Calculated properties

In experiments on AgCd2GaS4 (Pmn21), a = 8.139, b = 6.939, c = 6.601 Å (on the paper's own axes). According to rVV10, wurtz-stannite AgCd2GaS4 has a cell parameter a of 8.249 Å, a lattice constant b of 7.002 Å and a c-axis lattice parameter of 6.716 Å. According to revTPSS, Pb2Nb2O3(SeO3)4 (C2/c) has a cell parameter a of 26.798 Å, a lattice constant b of 7.121 Å, a c-axis lattice parameter of 7.726 Å and a β of 94.24 deg. Experimentally, Ba3V4O13 (C2/c) has a = 16.107, b = 8.949, c = 10.171 Å (powder XRD, on the paper's own axes). According to HSEsol, Ba3V4O13 (C2/c) has a cell parameter a of 15.731 Å, a lattice constant b of 8.802 Å, a c-axis lattice parameter of 10.161 Å and a β of 110.68 deg. As measured, Mg3Sb2 (P-3m1) has a = 4.57, c = 7.23 Å (La2O3 type (D5_2)). At the PBE level, trigonal Mg3Sb2 shows a cell parameter a of 4.596 Å and a c-axis lattice parameter of 7.274 Å.